Q: What does HSE06 hybrid DFT give for Al₂Ni (space group P6̄2m, #189)?
A: The atomic volume is 13 Å³ per atom.

Task: estimate the DFT-LDA result for SnPb₂Mg₂S₅ (space group R3m, #160) (at 3 gigapascals).
Answer: atomic volume 21 Å³ per atom

Q: What does r2SCAN+D3(BJ)-ATM give for VSc₃O₄Br₄ (space group Fmm2, #42)?
A: The atomic volume is 20 Å³ per atom.

Task: estimate the r2SCAN+SOC result for η-Sn₄Au (space group Ccce, #68) (uniaxial strain ∥ [001]: -0.8%).
Answer: atomic volume 25 Å³ per atom
When unstrained Sn4Au (Aea2) is measured, the volume is 24.84 Å³/atom (diffraction).

Task: estimate the rMS-RPBEl result for Si₄GeSn₃ (space group R3, #146).
Answer: atomic volume 23 Å³ per atom

Task: estimate the optB86b-vdW result for In₂O₃ (diindium trioxide) (space group Pbcn, #60).
Answer: atomic volume 13 Å³ per atom
As measured, In2O3 (R-3c) has a volume of 12.61 Å³/atom (diffraction).

Q: What does DFT (PBEsol) give for NiLiPd₆Pt₄ (space group I4/mmm, #139)?
A: The atomic volume is 14 Å³ per atom.

Q: What does DFT-LDA give for h-gallium monotelluride?
A: The atomic volume is 29 Å³ per atom.
When GaTe (C2/m) is measured, the volume is 29.94 Å³/atom (diffraction).